Computed values

* tetragonal Nb3Te2 (space group I4/mmm): vdW-DF-cx average volume per atom 21.9 Å³/atom
* Ca3Sc2Ge3O12 (space group Ia-3d): r2SCAN meta-GGA average volume per atom 12.2 Å³/atom [expt.: volume = 12.24 Å³/atom (diffraction)]
* Sr2Pd5Sb3 (space group Ibam): r2SCAN meta-GGA average volume per atom 22.5 Å³/atom
* tetragonal Nb2WSi2 (space group P4/mbm): r2SCAN meta-GGA average volume per atom 15.3 Å³/atom
* orthorhombic TaCoSi (space group Pnma): r²SCAN+rVV10 average volume per atom 12.9 Å³/atom
* monoclinic CaV2O4 (space group P21/c): r²SCAN+U average volume per atom 10.6 Å³/atom [expt.: CaV2O4 (Pnma): volume = 10.54 Å³/atom (diffraction)]
* tetragonal Fe3Ni13 (space group P4/mmm): r2SCAN meta-GGA average volume per atom 10.8 Å³/atom
* tetragonal CuHg2AlS4 (space group I-42m): HSE06 hybrid DFT average volume per atom 22.1 Å³/atom
* trigonal Sr2Bi2Te5 (space group P-3m1): r²SCAN+rVV10 average volume per atom 36.1 Å³/atom
* Dy3Cu3Sb4 (space group I-43d): r2SCAN meta-GGA average volume per atom 21.7 Å³/atom
* rhombohedral ZnPdF6 (space group R-3): rev-vdW-DF2 average volume per atom 12.2 Å³/atom [expt.: volume = 12.10 Å³/atom (diffraction)]
* cubic In8BiAs7 (space group F-43m): r²SCAN+rVV10 average volume per atom 29.2 Å³/atom